Computed values

Calculations on C8H4N2 (P21/c) (at 1.5 GPa) with rVV10 yield a V/N of 10.0 Å³/atom. In the lab, C8H4N2 (P21/c) at ambient pressure shows a volume of 11.77 Å³/atom (293 K, diffraction).
Calculations on tetragonal Rb2CdGeSe4 (I-4, No. 82) with HSE06 yield a V/N of 33.0 Å³/atom.
With PET-OMat-S+D3(BJ) (machine-learned potential), we obtain for CsCl-type calcium selenide a V/N of 23.3 Å³/atom.
Calculations on monoclinic Ba2LaTaO6 (C2/m, No. 12) (-1% uniaxial strain along [100]) with PBEsol yield a V/N of 15.8 Å³/atom.
With LAK, we obtain for cubic TlHgBr3 (Pm-3m, No. 221) a V/N of 35.6 Å³/atom.
With r2SCAN+rVV10, we obtain for tetragonal Ag2CuIn2 (I4mm, No. 107) a V/N of 18.4 Å³/atom.
With HSE06+D3(BJ), we obtain for triclinic C8H5BrN4 (P-1, No. 2) (at 3 GPa) a V/N of 9.8 Å³/atom.
With PBEsol, we obtain for Hf4AlC3 (P63/mmc) a V/N of 14.4 Å³/atom.
With AM05, we obtain for tetragonal Co3AgAl4 (P4/mmm, No. 123) (at 3 GPa) a V/N of 12.2 Å³/atom.
With r2SCAN-L, we obtain for monoclinic InB3N4 (Cm, No. 8) a V/N of 10.3 Å³/atom.
Calculations on orthorhombic AuIn (Pnma, No. 62) with HSE06 yield a V/N of 21.2 Å³/atom.
With GFN1-xTB (tight binding), we obtain for tetragonal Pb3SnSe2Te2 (P4/mmm, No. 123) (-0.75% uniaxial strain along [110]) a V/N of 26.9 Å³/atom.
With HSE06, we obtain for monoclinic MgBi2O4 (C2/m, No. 12) (at 1.5 GPa) a V/N of 14.2 Å³/atom.
Calculations on Ba2PbScTi2O9 (P-3m1) with HSE06 yield a V/N of 13.0 Å³/atom.
Calculations on orthorhombic GaSF (Amm2, No. 38) with HSE06+D3 yield a V/N of 20.6 Å³/atom.
Calculations on tetragonal Hf3Cu (P4/mmm, No. 123) with r2SCAN yield a V/N of 19.4 Å³/atom.